First-principles data

Q: What does r2SCAN meta-GGA give for CdZnO2 [R3m]?
A: The a is 3.373 angstrom, the c lattice constant is 17.08 angstrom, the calculated density is 6.210 g cm⁻³, the mean NN distance is 2.021 angstrom and the min. internuclear distance is 1.938 angstrom.

Q: What does DFT (PBEsol) give for a cadmium-on-magnesium substitution (Cd_Mg) in WMg₂B₆ [P6/mmm] (site fraction 1/8)?
A: The a is 3.017 angstrom, the c lattice constant is 10.60 angstrom, the average bond length at the dopant site (12 nearest neighbors) is 2.565 angstrom and the lattice volume change on a per-atom basis is 1.478 %.

Q: What does r2SCAN+D3(BJ) give for Si substituting for Ga (site 3 of 4) in Ga4Se3S [P3m1] (6.25% Si)?
A: The a is 3.713 angstrom, the c lattice constant is 15.81 angstrom, the average bond length at the dopant site (4 nearest neighbors) is 2.377 angstrom and the lattice volume change on a per-atom basis is -0.557 %.

Q: What does DFT (PBEsol) give for SnPb₅S₃Se₃ [P1]?
A: The a is 4.221 angstrom, the lattice parameter b is 7.321 angstrom and the c lattice constant is 11.18 angstrom.

Task: estimate the DFT-LDA result for Sn₂SiC [R3m].
Answer: a 3.836 angstrom and c lattice constant 19.34 angstrom

Task: estimate the DFT (PBE) result for a (112̄0)-oriented slab of lanthanum lutetium oxide (roughly 8 angstroms thick, using the ordered phase's crystallographic axes).
Answer: a 5.996 angstrom, lattice parameter b 6.519 angstrom, mean NN distance 2.179 angstrom and geometric thickness (center to center of the outermost atoms) 6.018 angstrom

Q: What does DFT (PBE) give for Sc₅YN₆ [P3̄m1]?
A: The a is 3.243 angstrom and the c lattice constant is 15.88 angstrom.

Q: What does r2SCAN meta-GGA give for a tantalum-on-vanadium substitution (Ta_V) in VTiO₄ [P4̄2₁m] (site fraction 1/4)?
A: The a is 4.592 angstrom, the c lattice constant is 5.935 angstrom, the average bond length at the dopant site (6 nearest neighbors) is 1.979 angstrom and the lattice volume change on a per-atom basis is 3.055 %.

Task: estimate the DFT (PBE) result for ordered Ge₀.₅Si₀.₅O₂ [Pmmm].
Answer: a 2.799 angstrom, lattice parameter b 6.166 angstrom, c lattice constant 6.183 angstrom, calculated density 5.126 g cm⁻³, mean NN distance 1.831 angstrom and mean bond length at the Ge site for 6-fold coordination 1.881 angstrom

Task: estimate the DFT (PBE) result for N substituting for O (site 1 of 4) in ScAlTa2O8 [Imm2] (1 in 24).
Answer: a 6.681 angstrom, lattice parameter b 6.687 angstrom, c lattice constant 6.148 angstrom, average bond length at the dopant site (3 nearest neighbors) 2.062 angstrom and lattice volume change on a per-atom basis 0.533 %

Q: What does DFT (PBEsol) give for Y₂LiNaS₄ [C2/m]?
A: The a is 12.85 angstrom, the lattice parameter b is 3.901 angstrom, the c lattice constant is 6.760 angstrom and the angle β between the conventional lattice vectors a and c is 99.93 °.

Task: estimate the DFT (PBEsol) result for a zinc-on-aluminum substitution (Zn_Al) (site 4 of 5) in ordered W₀.₅Mo₀.₅Al₅ [P312] (site fraction 1/40).
Answer: a 4.876 angstrom, c lattice constant 8.821 angstrom, average bond length at the dopant site (12 nearest neighbors) 2.760 angstrom and lattice volume change on a per-atom basis -0.160 %

Q: What does DFT (PBEsol) give for MgZn3O4 [I-42m]?
A: The a is 4.553 angstrom and the c lattice constant is 9.099 angstrom.

Task: estimate the DFT (PBEsol) result for Zn₂CdMgSe₄ [Cm].
Answer: a 15.15 angstrom, lattice parameter b 4.103 angstrom, c lattice constant 7.146 angstrom, calculated density 4.914 g cm⁻³, mean NN distance 2.481 angstrom and angle β between the conventional lattice vectors a and c 117.4 °

Q: What does DFT (PBEsol) give for Ga substituting for Fe in Ni3Fe [I4/mmm] (1 in 8)?
A: The a is 3.490 angstrom, the c lattice constant is 6.981 angstrom, the average bond length at the dopant site (12 nearest neighbors) is 2.493 angstrom and the lattice volume change on a per-atom basis is 0.398 %.

Task: estimate the DFT (PBEsol) result for Ge₆TeSe₅ [Cm].
Answer: a 7.028 angstrom, lattice parameter b 11.87 angstrom and c lattice constant 6.855 angstrom

Q: What does DFT-LDA give for ordered Hf₀.₂₅Ti₀.₇₅O₂ [P2/m]?
A: The a is 4.601 angstrom, the lattice parameter b is 3.000 angstrom, the c lattice constant is 9.213 angstrom and the angle β between the conventional lattice vectors a and c is 90.11 °.

Task: estimate the DFT (PBE) result for a niobium-on-selenium substitution (Nb_Se) in magnesium selenate [Cmcm] (site fraction 1/6).
Answer: a 5.542 angstrom, lattice parameter b 8.450 angstrom, c lattice constant 6.642 angstrom, average bond length at the dopant site (4 nearest neighbors) 1.851 angstrom and lattice volume change on a per-atom basis 1.535 %

Task: estimate the DFT (PBE) result for Sn₂CuPt [Pnnm].
Answer: a 5.311 angstrom, lattice parameter b 7.098 angstrom, c lattice constant 4.247 angstrom, calculated density 10.29 g cm⁻³, mean NN distance 2.686 angstrom and min. internuclear distance 2.656 angstrom

Task: estimate the r2SCAN meta-GGA result for a chlorine-on-bromine substitution (Cl_Br) (5-fold site) in tetragonal AuCsBr₃ perovskite (site fraction 1/18).
Answer: a 7.792 angstrom, c lattice constant 11.44 angstrom, average distance from the impurity site to its closest neighbour 2.322 angstrom and lattice volume change on a per-atom basis -0.682 %

Task: estimate the r2SCAN meta-GGA result for a selenium-on-nitrogen substitution (Se_N) (site 7 of 8) in ordered Ge₀.₅Si₂.₅N₄ [Pm] (site fraction 1/16).
Answer: a 7.970 angstrom, lattice parameter b 2.959 angstrom, c lattice constant 7.679 angstrom, average bond length at the dopant site (3 nearest neighbors) 2.290 angstrom and lattice volume change on a per-atom basis 5.513 %

Measurements on CoC2N2S2 (C2/m) find a = 10.612, b = 3.709, c = 6.14 Å (1.5 K, neutron powder diffraction, on the paper's own axes).
Q: What does rVV10 give for CoC₂N₂S₂ [C2/m]?
A: The a is 10.29 angstrom, the lattice parameter b is 3.650 angstrom and the c lattice constant is 5.943 angstrom.

Q: What does DFT (PBE) give for a platinum-on-gold substitution (Pt_Au) in GaAu [Pnma] (12.5% Pt-doped)?
A: The a is 6.167 angstrom, the lattice parameter b is 3.662 angstrom, the c lattice constant is 6.446 angstrom, the average bond length at the dopant site (10 nearest neighbors) is 2.825 angstrom and the lattice volume change on a per-atom basis is -1.777 %.

Q: What does DFT (PBEsol) give for SnPbSSe [R3m]?
A: The a is 4.189 angstrom and the c lattice constant is 20.52 angstrom.

Q: What does DFT (PBE) give for MoGeSi [I4mm]?
A: The a is 3.277 angstrom and the c lattice constant is 8.086 angstrom.

Q: What does DFT (PBE) give for ordered Hf₀.₄Zr₀.₆N [C2/m]?
A: The a is 5.603 angstrom, the lattice parameter b is 3.237 angstrom and the c lattice constant is 13.34 angstrom.

Q: What does DFT (PBEsol) give for Cd substituting for Ga in Sc2GaN3 [I4/mmm] (1 in 5)?
A: The a is 3.134 angstrom, the c lattice constant is 13.37 angstrom, the average bond length at the dopant site (6 nearest neighbors) is 2.370 angstrom and the lattice volume change on a per-atom basis is 2.145 %.

Q: What does DFT (PBEsol) give for TiGeO₄ [P4̄2₁m]?
A: The a is 4.496 angstrom, the c lattice constant is 5.883 angstrom, the calculated density is 5.152 g cm⁻³, the mean NN distance is 1.905 angstrom and the min. internuclear distance is 1.892 angstrom.

In the lab, MnO2 (Pnma) shows a = 4.5, c = 9.3 Å (ramsdellite, approximate, rounded value, on the paper's own axes) and a density of 4.83 g/cm³ (ramsdellite, measured specific gravity).
Q: What does DFT (PBEsol) give for R-manganese(IV) oxide (remark: not the ground state)?
A: The a is 8.953 angstrom, the lattice parameter b is 2.840 angstrom, the c lattice constant is 4.643 angstrom, the calculated density is 4.890 g cm⁻³, the mean NN distance is 1.881 angstrom and the mean bond length at the O site for 3-fold coordination is 1.890 angstrom.

Task: estimate the DFT (PBE) result for AlInSbAs [P3m1].
Answer: a 4.379 angstrom, c lattice constant 7.180 angstrom, calculated density 4.715 g cm⁻³, mean NN distance 2.589 angstrom and min. internuclear distance 2.491 angstrom

Task: estimate the DFT (PBEsol) result for TiSi2O6 [C222].
Answer: a 5.155 angstrom, lattice parameter b 9.434 angstrom, c lattice constant 5.826 angstrom, calculated density 2.344 g cm⁻³, mean NN distance 1.643 angstrom and mean bond length at the Si site for 4-fold coordination 1.623 angstrom

Task: estimate the DFT (PBE) result for Hf2WTiC4 [C2/m].
Answer: a 10.55 angstrom, lattice parameter b 3.176 angstrom, c lattice constant 5.499 angstrom, calculated density 11.65 g cm⁻³, mean NN distance 2.218 angstrom and angle β between the conventional lattice vectors a and c 100.2 °